Calculated properties

With PBE, we obtain for AlAs (+3% axial strain in the [001] direction) (remark: without LO-TO splitting) a highest Γ-point phonon frequency of 343 cm^-1. In experiments on unstrained AlAs (zinc blende, F-43m), the highest zone-centre phonon is 363 cm⁻¹ (Raman).
Calculations on HfMoN2 (C2/m) with PBEsol yield a volume of 10.7 Å³ per atom.